Calculated properties

| compound | symmetry | observed | method | result |
|---|---|---|---|---|
| Pd2Si | P4/nmm | Pd2Si (P-62m): volume = 13.94 Å³/atom (diffraction) | r2SCAN+SOC | mean atomic volume 14.6 Å³/atom |
| Ga₂S₅Zn₂ | P3̄m1 | - | PET-OMAD-S+D3(BJ) (machine-learned potential) | Voigt–Reuss–Hill shear modulus 27.21 GPa; Hill-averaged Young's modulus 70.05 GPa; elastic stiffness constant C11 121.6 GPa; elastic stiffness constant C12 49.75 GPa; elastic stiffness constant C13 24.08 GPa; elastic stiffness constant C33 76.85 GPa |